{"compound": "orthorhombic MgB4", "space_group": "Pnma", "measured": "volume = 9.04 Å³/atom (diffraction)", "method": "r2SCAN", "cell volume per atom [A^3/atom]": 8.9}
{"compound": "α-Al2O3", "system": "beryllium in an interstitial position (Be_i)", "method": "r2SCAN", "volume change on inserting one Be atom [Å³]": 16.8, "net cell magnetic moment change ΔM for one added Be atom [Bohr magnetons]": 0.00}
{"compound": "(012) monoclinic NiPt3Si4 surface", "space_group": "P2_1/m", "method": "r2SCAN", "remark": "on (012), nearest to Si", "r2SCAN activation energy for dissociation of adsorbed H2S [eV]": 0.02, "r2SCAN TS energy for H2S dissociation relative to the gas-phase molecule and clean surface [eV]": -0.467}
{"compound": "tetragonal Ca4P2O", "space_group": "I4/mmm", "method": "derived from a search for surface states (r²SCAN)", "semilocal E_g(surface)/E_g(bulk) [%]": 92}